## AgInSe2 (Pmn21)
HSE06 results
enthalpy of formation: -0.48 eV/atom
experiment: AgInSe2 (I-42d): formation enthalpy -241.8 kJ/mol

## CoPt3Si8 (No. 65)
optB86b-vdW results
mean atomic volume: 15.3 Å^3/atom

## ilmenite-type calcium stannate
PET-OMAD-S (machine-learned potential) results
mean atomic volume: 13.3 Å^3/atom
experiment: volume 13.29 Å³/atom (diffraction)

## Sc2SiGeS6 (No. 146)
LDA results
lowest Γ-point phonon frequency excluding acoustic modes (imaginary reported as negative): 108.7 cm⁻¹

## MgCu2GeTe4 (No. 121)
PBEsol results
bulk modulus B: 51 GPa

## W2SnS3Se3 (No. 8)
r2SCAN50 results
computed bandgap: 2.62 eV

## BaAl2Se4 (No. 40)
r2SCAN results
remark: without LO-TO splitting
ω_max(Γ): 394 cm⁻¹

## AuAgIn (No. 216)
rSCAN results
density of electronic states g(E) within roughly 0.2 eV on either side of the Fermi level: 0.386 states/eV per atom
average band velocity magnitude at EF: 11.37 10⁵ m/s

## Y6WO12 (R-3)
PBEsol results
mean atomic volume: 13.3 Å^3/atom
experiment: volume 13.48 Å³/atom (diffraction)

## Ge4Sn2S4TeSe (No. 8), -0.5% biaxial strain in the (001) plane
PBEsol results
length of lattice vector a: 20.98 Å
length of lattice vector b: 3.924 Å
cell parameter along the c axis: 6.830 Å
D_calc: 5.383 g cm⁻³
mean nearest-neighbour (NN) spacing: 2.664 Å
minimum first-shell coordination distance d_min of Ge: 2.586 Å

## CuAgZnSiSTe3 (No. 1), +0.8% biaxial strain in the (001) plane
MACE-MPA-0 (machine-learned potential) results
remark: without LO-TO splitting
ω_max(Γ): 379 cm⁻¹

## TiIrCu (No. 107)
r2SCAN results
D_calc: 12.09 g cm⁻³
mean nearest-neighbour (NN) spacing: 2.613 Å
length of lattice vector a: 3.174 Å
cell parameter along the c axis: 8.282 Å
⟨dNN⟩ (Ir site, 10-fold coordination): 2.659 Å